DFT results

When Al2NP (space group Pmn21, No. 31) (P = 6 GPa) is calculated with DFT (r2SCAN), the mean atomic volume is 14.0 Å³/atom.
We ran DFT (r2SCAN) on Ni4InGe3 (space group Im-3m, No. 229) and found that its mean atomic volume is 13.3 Å³/atom.
When Sn3S2Se4 (space group P3m1) (-1% uniaxial strain along [0001]) is calculated with rVV10, the mean atomic volume is 25.7 Å³/atom.
We ran MACE-MPA-0 (machine-learned potential) on Pd10ZnIn (space group C2/m) and found that its mean atomic volume is 15.7 Å³/atom.
We ran rVV10 on HfSnS2Te2 (space group P3m1) (+1% uniaxial strain along [11-20]) and found that its mean atomic volume is 28.2 Å³/atom.
When Ag2ZnSiO4 (space group I-42m, No. 121) is calculated with hybrid DFT (HSE06), the mean atomic volume is 13.0 Å³/atom. In the lab, Ag2ZnSiO4 (Pc) shows a volume of 12.98 Å³/atom (diffraction).
We ran DFT-PBEsol on RbZn2AlS4 (space group I-42m, No. 121) and found that its mean atomic volume is 22.2 Å³/atom.
When Ti4VMo3C4 (space group R3m, No. 160) is calculated with r2SCAN+SOC, the mean atomic volume is 12.5 Å³/atom.
When Mg2LaZn2 (space group I4/mmm) (-2% biaxial strain in the (110) plane) is calculated with DFT (r2SCAN), the mean atomic volume is 22.4 Å³/atom.
When Zr2N2Se (space group P63/mmc, No. 194) (biaxial ε∥ = +1%, (0001) plane) is calculated with HISS, the mean atomic volume is 15.2 Å³/atom.
When BaAu3Si (space group I4mm) is calculated with AM05, the mean atomic volume is 22.0 Å³/atom.
We ran DFT (r2SCAN) on Al3N2P (space group Imm2, No. 44) (biaxial ε∥ = -1.6%, (001) plane) and found that its mean atomic volume is 12.9 Å³/atom.
When Cd2Hg2ZnSe5 (space group Cm, No. 8) is calculated with revPBE0, the mean atomic volume is 28.4 Å³/atom.
We ran GFN1-xTB (tight binding) on ordered Sn0.25Si0.75 (space group Cmcm, No. 63) (biaxial ε∥ = -2%, (001) plane) and found that its mean atomic volume is 23.3 Å³/atom.
When SrLaPt2Zn2 (space group P-3m1, No. 164) is calculated with hybrid DFT (HSE06), the mean atomic volume is 23.5 Å³/atom.
When FeIr4 (space group R-3m, No. 166) is calculated with OFR2, the mean atomic volume is 13.7 Å³/atom.